Simulation summary

With WC, we obtain for InNZr₂ MAX phase (uniaxially strained by +0.75% along [0001]) a calculated energy band gap of 0.00 eV.
Calculations on BaNiCu2 (R-3m) with SevenNet-0 (machine-learned potential) yield a shear modulus (VRH average) of 18.58 GPa, an aggregate Young's modulus Y (VRH) of 50.19 GPa, a C11 of 130.0 GPa, a C12 of 68.35 GPa, a C13 of 19.22 GPa and a C33 of 73.06 GPa.
Calculations on OPtSc₃ (Pm-3m) with r2SCAN yield a formation energy from the elements of -1.89 eV atom⁻¹.
Calculations on Al₂Ru₃Si (Cmmm) with SevenNet-l3i5 (machine-learned potential) yield a shear modulus (VRH average) of 70.26 GPa, an aggregate Young's modulus Y (VRH) of 191.0 GPa, a Voigt-Reuss-Hill Poisson ratio ν_VRH of 0.359, a polycrystalline P-wave velocity of 6.309 km/s, a polycrystalline transverse sound velocity of 2.956 km/s and a Debye temperature from elastic constants of 418.6 K.
In the lab, SiO2 (P42/mnm) shows a highest zone-centre phonon of 966.2 cm⁻¹ (Raman). With PET-OMAD-S (machine-learned potential), we obtain for SiO2 (P6322) (remark: without LO-TO splitting) a highest-frequency Γ mode without LO–TO splitting of 1245 1/cm.
Calculations on Cs₂H₄Pb (I4/mmm) with PBEsol yield a C44 of 6.29 GPa, a Voigt-Reuss-Hill Poisson ratio ν_VRH of 0.261, a polycrystalline P-wave velocity of 2.438 km/s, a polycrystalline transverse sound velocity of 1.387 km/s and a Debye temperature from elastic constants of 161.3 K.
With PBEsol, we obtain for Br₂Cl₄Rb₂Zr (I4/mmm) a formation energy from the elements of -1.95 eV atom⁻¹.
Calculations on CuLuSi (P6₃mc) (+1% (0001) biaxial strain) with WC yield an electronic DOS in a window of about ±0.2 eV centered on the Fermi energy of 0.171 states/eV per atom, a strain energy per atom of 2.410 meV atom⁻¹ and an average in-plane stress (tensile positive) of 2.297 GPa.
Calculations on ordered GaP₀.₅As₀.₂₅Sb₀.₂₅ (P3m1) (uniaxially strained by +1% along [1-100]) with SG4 yield a strain energy per atom of 0.418 meV atom⁻¹ and a tension-positive uniaxial stress of 0.879 GPa.
Calculations on MoV₆ (R-3) (-1.5% (0001) biaxial strain) with r2SCAN+rVV10 yield an electronic DOS in a window of about ±0.2 eV centered on the Fermi energy of 1.383 states/eV per atom, a strain energy per atom of 3.534 meV atom⁻¹ and an average in-plane stress (tensile positive) of -2.308 GPa.
With r2SCAN, we obtain for RhPtZnSn (Pmmm) an electronic DOS in a window of about ±0.2 eV centered on the Fermi energy of 0.266 states/eV per atom, an isotropically averaged Drude plasma energy of 6.597 eV and a ρ × λ (directional average) of 11.70 10⁻¹⁶ Ω m².
Calculations on Au₂Ba (P6/mmm) with r2SCAN yield a lowest Γ-point phonon frequency excluding acoustic modes (imaginary reported as negative) of 43.54 1/cm.
Calculations on BiHf₂SbSc₂ (I4mm) with PBEsol yield a formation energy from the elements of -0.58 eV atom⁻¹.
With r2SCAN, we obtain for ordered AlP₀.₂₅As₀.₅Sb₀.₂₅ (I-42m) a lattice parameter a of 5.755 Å, a c lattice constant of 11.46 Å, a density ρ of 3.590 g cm⁻³ and a mean nearest-neighbour distance of 2.439 Å.
Calculations on GaIr₃Y₂ (R-3m) with HSE06 yield a calculated energy band gap of 0.00 eV.
Calculations on HfS₆W₂ (P-31m) with rVV10 yield a V/N of 19.6 Å^3/atom.
With HSE06, we obtain for MgSnTa₂ (P4/mmm) an electronic DOS in a window of about ±0.2 eV centered on the Fermi energy of 0.336 states/eV per atom and an average vF of 5.723 10⁵ m/s.
With Stillinger-Weber (force field), we obtain for Cd₂S₃Se₃Zn₄ (P3m1) (remark: without LO-TO splitting) a highest-frequency Γ mode without LO–TO splitting of 432 1/cm.
With r2SCAN, we obtain for FeV₄W₃ (Im-3m) (applied [110]–[001] shear of +3.6%) a mean nearest-neighbour distance of 2.571 Å, a minimum first-shell distance around V of 2.571 Å and a longest V–neighbour distance in the first coordination sphere of 2.660 Å.
Calculations on Mg2Zn2S3Te (Cmmm) (on the lattice of Mg2Cd2S3Te) with PBEsol yield a mean nearest-neighbour distance of 2.685 Å and a mean distance d_avg of the 6 nearest atoms from the Zn site of 2.748 Å.
With PBEsol, we obtain for ordered LaMg₀.₅Cd₀.₅ (P4/mmm) a C13 of 37.68 GPa, a C33 of 48.85 GPa, a C44 of 37.99 GPa and a Voigt-Reuss-Hill Poisson ratio ν_VRH of 0.302.
With PBEsol, we obtain for CuHfRhZn (I-4m2) a C13 of 151.5 GPa, a C33 of 238.3 GPa, a C44 of 70.85 GPa, an isotropically averaged Drude plasma energy of 2.454 eV, a ħω_p,ab of 2.863 eV and a free-carrier plasma energy in the c direction of 1.292 eV.
Calculations on brookite O₂Ti (Pbca) (uniaxially strained by +1.6% along [001]) with PBEsol yield a strain energy per atom of 1.743 meV atom⁻¹ and a tension-positive uniaxial stress of 3.283 GPa.
Calculations on ordered Sn₀.₂Si₀.₈ (C2/m) with r2SCAN yield a V/N of 22.7 Å^3/atom.